Crystal, Space group, lab value, Functional, Calculated band gap [eV]
wurtzite CoO, P63mc, -, r2SCAN+U, 1.3
chalcopyrite CuInS2, No. 122, band gap 1.5 eV (optical absorption and thermoreflectance), r2SCAN+rVV10, 0.3